| Crystal | Symmetry | Case | Method | Remark | Result | measured |
|---|---|---|---|---|---|---|
| CaMnBi2 | P4/nmm | +3.6% biaxial strain in the (100) plane | MACE-MPA-0 (machine-learned potential) | - | V/N 29.3 A^3/atom | unstrained CaMnBi2 (P4/nmm): volume 28.05 Å³/atom (diffraction) |
| hexagonal GaAlNP | P-6m2, #187 | - | PET-OMAD-S (machine-learned potential) | without LO-TO splitting | highest optical phonon frequency at Γ 578 1/cm | - |
| tetragonal Ba2CoSi2O7 | P-421m, #113 | antiferromagnetic order between adjacent (100) planes | r²SCAN0 | - | net magnetization 0.00 μB per atom | - |
| tetragonal perovskite BTO | - | ε_biax = +3% in the (100) plane | revPBE | - | computed E_gap 1.87 eV | unstrained BaTiO3 (tetragonal, P4mm): band gap 3.2 eV |